DFT results

Calculations on beta-PbO2 in P42/mnm, tetragonal (biaxially strained by -2.4% in the (100) plane) with GW (G₀W₀@PBEsol) (remark: doubtful: the step to a band edge, which was taken from another method's bands, may not hold here) yield a theoretical band gap of 0.47 eV. Measurements on unstrained PbO2 (β, P42/mnm) find an optical gap of 1.7 eV.
Calculations on InSb in Cmcm, orthorhombic (biaxially strained by +3.6% in the (010) plane) with r2SCAN-L yield a density of states within about 0.4 eV of the Fermi level of 0.443 states/eV per atom, an energy relative to the unstrained cell of 12.78 meV/atom and a mean in-plane stress, positive in tension of 2.045 GPa.
With r²SCAN, we obtain for NiCu2Si in I4/mmm, tetragonal a density of states within about 0.2 eV of the Fermi level of 0.345 states/eV per atom and a mean Fermi velocity of 6.735 10⁵ m/s.
With r2SCAN+D3(BJ)-ATM, we obtain for Zr3NbC2N2 in P-6m2, hexagonal a volume of 12.0 Å³ per atom.
Calculations on ZrTiPd in P4/mmm, tetragonal with SevenNet-l3i5 (machine-learned potential) yield a volume of 18.2 Å³ per atom.
Calculations on RuPSe in P21/c, monoclinic (under 6 GPa pressure) with GGA-PBEsol yield a theoretical band gap of 0.34 eV.
With SCAN, we obtain for CaMg2Ag2 in I4/mmm, tetragonal (biaxially strained by -1% in the (100) plane) a theoretical band gap of 0.00 eV.
With WC, we obtain for LiBa2NS in P4/mmm, tetragonal a volume of 23.3 Å³ per atom.
With PET-OMat-S (machine-learned potential), we obtain for TaGeSi in P4/mmm, tetragonal a volume of 15.6 Å³ per atom.
With evGW@r2SCAN, we obtain for AuC2N3 in Cmcm, orthorhombic (biaxially strained by -2.4% in the (001) plane) a theoretical band gap of 4.39 eV.
Calculations on Li3Ga in Fm-3m, cubic with SevenNet-l3i5 (machine-learned potential) yield an energy of formation of -0.22 eV per atom.
Calculations on MgSc2O in R-3m, rhombohedral with HSE yield an energy of formation of -1.51 eV per atom.
Calculations on Y2N in P-3m1 with GGA-PBEsol yield an energy of formation of -1.16 eV per atom.
With MACE-MPA-0 (machine-learned potential), we obtain for CaAl2S4 in P-42m, tetragonal (remark: without LO-TO splitting) a top optical phonon of 446 cm⁻¹.
Calculations on MgZn2O3 in P-3m1 with r²SCAN yield a volume of 9.6 Å³ per atom.
With r2SCAN-L, we obtain for Mg6LaZr in P4/mmm, tetragonal an energy of formation of -0.02 eV per atom.
With GGA-PBEsol, we obtain for Sr2ZnWO6 in I4/m, tetragonal (remark: without LO-TO splitting) a top optical phonon of 829 cm⁻¹. Measurements on Sr2ZnWO6 (P21/c) find a highest zone-centre phonon of 855 cm⁻¹ (powder, Raman).
With r²SCAN, we obtain for TaPt2Ag in I4/mmm, tetragonal an energy of formation of -0.43 eV per atom.
Calculations on Ti6PdSb in Pm-3 with r²SCAN (remark: doubtful) yield a resistivity at 300 K of 87.6 μΩ cm.
Calculations on TaNbCN in Imm2, orthorhombic (cell parameters taken from TaMoCN) with r²SCAN yield a resistivity at 300 K of 38.6 μΩ cm.
With BLYP, we obtain for damiaoite (PtIn2) (under biaxial strain of +2.4% in the (111) plane, other dimensions fixed) a density of states within about 0.2 eV of the Fermi level of 0.511 states/eV per atom, a mean Fermi velocity of 8.252 10⁵ m/s, an energy relative to the unstrained cell of 10.53 meV/atom and a mean in-plane stress, positive in tension of 2.676 GPa.
With MS1, we obtain for CsPbInCl6 in P312, trigonal (uniaxial strain ε = -2.4% along [11-20]) an energy relative to the unstrained cell of 0.681 meV/atom and a uniaxial stress, positive in tension of -0.213 GPa.
Calculations on HfPtCuSi2 in I-4m2 with GGA-PBEsol yield a lowest optical phonon at the zone centre (negative if imaginary) of 88.44 cm⁻¹.
With PET-OMAD-S (machine-learned potential), we obtain for full-Heusler Sr2AuBi an energy of formation of -0.84 eV per atom.
With PET-MAD-S 1.6 (machine-learned potential), we obtain for In3Ga2AsBi4 in R3m, rhombohedral a lowest optical phonon at the zone centre (negative if imaginary) of 22.36 cm⁻¹.
With r²SCAN, we obtain for MgZrCuAg in F-43m a density of 6.796 g/cm³, a mean distance to the nearest neighbour of 2.834 Å, a lattice constant a of 6.546 Å and a mean distance from the Cu site to its 8 nearest neighbours of 2.834 Å.
With rigid-ion Morse (force field), we obtain for Ba2ZnO3 in Cmc21, orthorhombic (remark: doubtful) a shear modulus (Hill average) of 17.73 GPa, a Young's modulus (Hill average) of 48.15 GPa, a Poisson's ratio (Hill average) of 0.358, a longitudinal speed of sound in a polycrystal of 3.769 km/s, a transverse speed of sound in a polycrystal of 1.773 km/s and an elastic Debye temperature of 222.5 K.
With rSCAN, we obtain for CuO in P42/mmc, tetragonal (uniaxially strained by -2.4% along [100], zero transverse strain) a theoretical band gap of 0.00 eV.
Calculations on K2Na2MgZn3P4 in Fmm2, orthorhombic with r²SCAN yield a highest zone-centre vibration of the computed cell of 342.0 cm⁻¹ and an energy of mixing from KNaMg2P2 and KNaZn2P2 in the P4mm structure of -0.614 meV/atom.
With r²SCAN, we obtain for Cd3SeTe2 in P-4m2, tetragonal a volume of 33.0 Å³ per atom.
With PET-OMAD-S (machine-learned potential), we obtain for Y2W2Se9 in P-1, triclinic a bulk modulus of 38 GPa.
With GGA-PBEsol, we obtain for CsRbPtH2 in R3m, rhombohedral an elastic constant C33 of 23.24 GPa, an elastic constant C44 of 4.21 GPa, a Poisson's ratio (Hill average) of 0.346, a longitudinal speed of sound in a polycrystal of 2.065 km/s, a transverse speed of sound in a polycrystal of 1.002 km/s and an elastic Debye temperature of 109.4 K.